{"compound": "ZnSe", "space_group": "Fm-3m", "system": "at 2 GPa", "method": "DFT-PBEsol", "atomic volume [Å³/atom]": 18, "experiment": "ZnSe (F-43m) at ambient pressure: volume = 22.55 Å³/atom (diffraction)"}